First-principles data

- alpha-tin telluride: PBEsol V/N 31.1 Å^3/atom [expt.: SnTe (Fm-3m): volume 31.11 Å³/atom (diffraction)]
- AlCo2NiTi2 [P2/m]: SG4 V/N 12.4 Å^3/atom
- Sr3SiO5 (tristrontium silicate) [I4/mcm]: r2SCAN+D3(BJ) V/N 14.0 Å^3/atom [expt.: Sr3SiO5 (P4/ncc): volume 14.32 Å³/atom (diffraction)]
- Al3GaSb4 [Pm]: PET-OMAD-S (machine-learned potential) V/N 29.0 Å^3/atom
- GeH2Te [Cm]: vdW-DF3-opt2 V/N 24.6 Å^3/atom
- CdPb2SnTe4 [P4mm], ε_biax = -1.6% in the (110) plane: HSE06 V/N 31.5 Å^3/atom
- CrB-type yttrium monosilicide, +1.6% uniaxial deformation along [100]: r2SCAN+D3(BJ)-ATM V/N 21.7 Å^3/atom
- In2Al3PAs4 [I-4m2]: PBEsol+D3(BJ) V/N 23.6 Å^3/atom